Simulation summary

HSE06+D3 gives Li4NbSe2Br3 [P-6m2] a calculated smallest direct gap of 1.43 eV, a density ρ of 4.92 g/cm3 and a ΔE vs. competing phases of 35 meV per atom.
HSE06 hybrid DFT predicts that Sr3Dy2O6 [R-3c] (remark: 4f levels left out) has a calculated smallest direct gap of 5.07 eV.
HSE06 hybrid DFT predicts that CuBS2 [P21/c] has a calculated smallest direct gap of 2.42 eV. In the lab, CuBS2 (I-42d) shows a band gap of 3.61 eV (powder, UV-Vis diffuse reflectance).
HSE06 hybrid DFT predicts that rock-salt sodium fluoride [Fm-3m] has a calculated smallest direct gap of 8.47 eV, a density ρ of 2.80 g/cm3 and a ΔE vs. competing phases of -640 meV per atom. As measured, it has a band gap of 11.5 eV (approximate value) and a density of 2.79 g/cm³ (villiaumite, cubic).
HSE06 hybrid DFT gives NbReTe [F-43m] a calculated smallest direct gap of 1.38 eV.
DFT (PBE) predicts that Cu2B2SeS3 [Pmn2_1] has a calculated smallest direct gap of 1.16 eV.
HSE06 hybrid DFT gives ZnBe2N2 [P-3m1] a calculated smallest direct gap of 1.94 eV and a density ρ of 4.46 g/cm3.
HSE06 hybrid DFT gives CdNiF6 [R-3] a calculated smallest direct gap of 4.21 eV.
HSE06 hybrid DFT predicts that K4BeSb2 [R-3m] has a calculated smallest direct gap of 1.69 eV.
r²SCAN+U gives RbCr2F6 [C2] a calculated smallest direct gap of 1.47 eV.
r²SCAN+U predicts that SrNdFeO4 [I4mm] (remark: 4f levels left out) has a calculated smallest direct gap of 2.66 eV.
r2SCAN meta-GGA predicts that Ca2V3S5 [P4_2/m] has a calculated smallest direct gap of 1.35 eV.
HSE06 hybrid DFT predicts that Cs2CdTe2 [Ibam] has a calculated smallest direct gap of 2.76 eV.
HSE06 hybrid DFT predicts that KNbS2 [P6_3/mmc] has a calculated smallest direct gap of 1.49 eV.
HSE06 hybrid DFT predicts that Ag3TaS4 [P-43m] has a calculated smallest direct gap of 3.30 eV.
HSE06 hybrid DFT predicts that sodium hexachloropalladate [Fm-3m] has a calculated smallest direct gap of 2.05 eV.
HSE06 hybrid DFT gives Cs2AuAs [P3_121] a calculated smallest direct gap of 1.44 eV.
HSE06 hybrid DFT predicts that Tl2PdI4Cl2 [Pc] has a calculated smallest direct gap of 1.04 eV.
HSE06 hybrid DFT predicts that La4Cu2O4Se3 [Amm2] has a calculated smallest direct gap of 2.63 eV.
HSE06 hybrid DFT gives Tl2AgGaF6 [Fm-3m] a calculated smallest direct gap of 4.71 eV and a density ρ of 7.01 g/cm3.
r2SCAN meta-GGA gives CuVO2 [P6_3/mmc] a calculated smallest direct gap of 0.53 eV.
HSE06 hybrid DFT predicts that TiSnO3 [R3m] has a calculated smallest direct gap of 2.77 eV.
HSEsol gives NaBeSb [P-6m2] a calculated smallest direct gap of 1.91 eV, a density ρ of 3.66 g/cm3 and a ΔE vs. competing phases of 29 meV per atom. As measured, NaBeSb (Ni2In type, P63/mmc) has a density of 3.71 g/cm³ (directly measured density).
r²SCANh gives LiLuMo2O8 [P2] a calculated smallest direct gap of 4.01 eV and a density ρ of 5.85 g/cm3. When LiLuMo2O8 (scheelite-type, I41/a) is measured, the band gap is 3.58 eV.
HSE06 hybrid DFT gives NaYTe2 [R-3m] a calculated smallest direct gap of 2.98 eV.
HSE06 hybrid DFT gives sulvanite-type copper niobium selenide a calculated smallest direct gap of 2.70 eV. As measured, Cu3NbSe4 (P-43m) has a smallest direct gap of 2.45 eV (powder, optical absorption).
HSE06 hybrid DFT predicts that CuZn2BS4 [I-42m] has a calculated smallest direct gap of 3.40 eV.
HSE06 hybrid DFT predicts that La2O3Te [Immm] has a calculated smallest direct gap of 1.81 eV.
HSE06 hybrid DFT predicts that ThSnF6 [P3] has a calculated smallest direct gap of 6.00 eV.
HSE06 hybrid DFT predicts that Na3TaO4 [C2/c] has a calculated smallest direct gap of 6.42 eV.
r²SCAN+U gives CsMn4O8 [C2/m] a calculated smallest direct gap of 1.11 eV.
HSE06 hybrid DFT predicts that TlCoF6 [P-1] has a calculated smallest direct gap of 3.74 eV and a density ρ of 5.32 g/cm3.